DFT results

Formula	Space group	Case	Method	Remark	Result	experimental value
CaCdFe5Zn5	P3m1	-	MACE-MPA-0 (machine-learned potential)	without LO-TO splitting	highest optical phonon frequency at Γ 283 cm-1	-
ordered ZnS₀.₅Se₀.₅	No. 156	-	DFT (r2SCAN)	-	theoretical energy band gap 2.1 eV	-
RbLaSn₂O₆	No. 123	+0.75% (100) biaxial strain	DFT (PBEsol)	doubtful	hole conductivity effective mass (directional harmonic mean) 2.801 m₀	-
Ba₂TiZrO₆	No. 123	at 12 gigapascals	HSE03	-	theoretical energy band gap 3.1 eV	Ba2TiZrO6 (alloy, Pm-3m) at ambient pressure: band gap 3.3 eV (diffuse reflectance)